{"compound": "rhombohedral YZnAsO", "space_group": "R-3m", "method": "MACE-MPA-0 (machine-learned potential)", "VRH shear modulus G [GPa]": 43.50, "Hill Young's modulus EH [GPa]": 112.1, "elastic stiffness constant C11 [GPa]": 145.0, "elastic stiffness constant C12 [GPa]": 64.33, "elastic stiffness constant C13 [GPa]": 52.57, "elastic stiffness constant C33 [GPa]": 165.6}
{"compound": "pyrite-type SnO2", "space_group": "Pa-3", "expt.": "SnO2 (P42/mnm): shear modulus = 101.8 GPa (single crystal, average of measured elastic constants), Young's modulus = 233 GPa", "method": "DFT-r2SCAN", "VRH shear modulus G [GPa]": 117.8, "Hill Young's modulus EH [GPa]": 301.7, "elastic stiffness constant C11 [GPa]": 377.2, "elastic stiffness constant C12 [GPa]": 155.6, "elastic stiffness constant C44 [GPa]": 122.7}
{"compound": "ScZrSnC", "space_group": "P-6m2", "method": "PET-OMAD-S (machine-learned potential)", "VRH shear modulus G [GPa]": 66.90, "Hill Young's modulus EH [GPa]": 165.2, "elastic stiffness constant C11 [GPa]": 195.6, "elastic stiffness constant C12 [GPa]": 64.49, "elastic stiffness constant C13 [GPa]": 52.32, "elastic stiffness constant C33 [GPa]": 205.2}
{"compound": "tetragonal CdPb4Te5", "space_group": "I4/mmm", "method": "DFT-PBEsol", "VRH shear modulus G [GPa]": 25.17, "Hill Young's modulus EH [GPa]": 63.70, "elastic stiffness constant C11 [GPa]": 76.87, "elastic stiffness constant C12 [GPa]": 47.04, "elastic stiffness constant C13 [GPa]": 9.52}